{"compound": "powellite (calcium molybdate)", "method": "revTPSS", "theoretical bandgap energy [eV]": 3.47, "experiment": "band gap = 4.76 eV (single crystal, optical absorption edge)"}
{"compound": "SmBiW2O9", "space_group": "Pnma", "method": "BLYP", "remark": "4f levels left out", "theoretical bandgap energy [eV]": 2.94}
{"compound": "Bi12GeO20", "space_group": "I23", "system": "r2SCAN-optimized structure", "method": "HSE06, changed by as much as spin-orbit coupling changes the semilocal one", "theoretical bandgap energy [eV]": 3.30, "experiment": "band gap = 3.25 eV (photoconductivity)"}
{"compound": "ThOSe (thorium oxyselenide)", "space_group": "P4/nmm", "system": "r2SCAN-optimized structure", "method": "mTASK", "theoretical bandgap energy [eV]": 1.90, "experiment": "band gap = 1.65 eV (single crystal, single-crystal optical absorption)"}